DFT results

When GeC (germanium carbide) (P6$_3$/mmc, no. 194) is calculated with HSE06 hybrid DFT, the computed energy band gap is 1.5 eV.

We ran HSE06 hybrid DFT on Sr2TiRuO6 (I4/m) (+2.4% biaxial strain in the (001) plane) and found that its computed energy band gap is 0.0 eV.

We ran B3PW91 on MoSeTe (P6$_3$mc, no. 186) (+1% biaxial strain in the (0001) plane, other dimensions held) and found that its computed energy band gap is 1.4 eV.

When MoNi$_3$ (Pmmn, no. 59) (+2.25% shear strain between [010] and [001]) is calculated with DFT-LDA, the computed energy band gap is 0.0 eV.

Measurements on unstrained CsPbBr1.5Cl1.5 (alloy, Pnma) find a band gap of 2.6 eV (diffuse reflectance). We ran rev-vdW-DF2 on Cs2Pb2Br3Cl3 (R-3m) (+2% biaxial strain in the (0001) plane) and found that its computed energy band gap is 1.8 eV.

We ran PBE+D3(BJ) on Zn$_5$Se$_3$Te$_2$ (Imm2, no. 44) (-1% uniaxial strain along [001]) and found that its computed energy band gap is 0.8 eV.

We ran DFT (PBEsol) on CdZn$_3$Te$_4$ (Pm, no. 6) and found that its computed energy band gap is 1.0 eV.

When Zn4P2S (P4/mmm) is calculated with DFT (PBEsol), the computed energy band gap is 0.0 eV.

When trigonal ordered GaTe₀.₂₅Se₀.₂₅S₀.₅ (P3m1, #156) is calculated with HSE06@PBE, the computed energy band gap is 1.0 eV.

When BiF$_3$ (bismuth trifluoride) (Fm$\bar{3}$m, no. 225) is calculated with GW (G0W0 from PBE), the computed energy band gap is 5.6 eV.

When ScLuO3 (P-3m1) is calculated with DFT (PBEsol), the computed energy band gap is 3.7 eV.

When ZrTi2O6 (C2) is calculated with r2SCAN meta-GGA, the computed energy band gap is 4.3 eV.

We ran DFT (PBE) on Ga$_2$PSb (P$\bar{4}$m2, no. 115) (remark: doubtful: the gap is so narrow that the bands may be crossed or inverted) and found that its computed energy band gap is 0.1 eV.

When MgF2 (P42/mnm) is measured, the band gap is 12.2 eV. We ran GW (G0W0 from PBE) on MgF$_2$ (magnesium fluoride) (P$\bar{3}$m1, no. 164) and found that its computed energy band gap is 11.0 eV.

When LiAgB$_2$Si$_2$ (P$\bar{3}$m1, no. 164) (at 3 GPa) is calculated with vdW-DF-C09, the computed energy band gap is 0.0 eV.

When AlBAsSb (R3m, no. 160) (+1.5% biaxial strain in the (0001) plane) is calculated with PBE+D3(BJ), the computed energy band gap is 0.0 eV.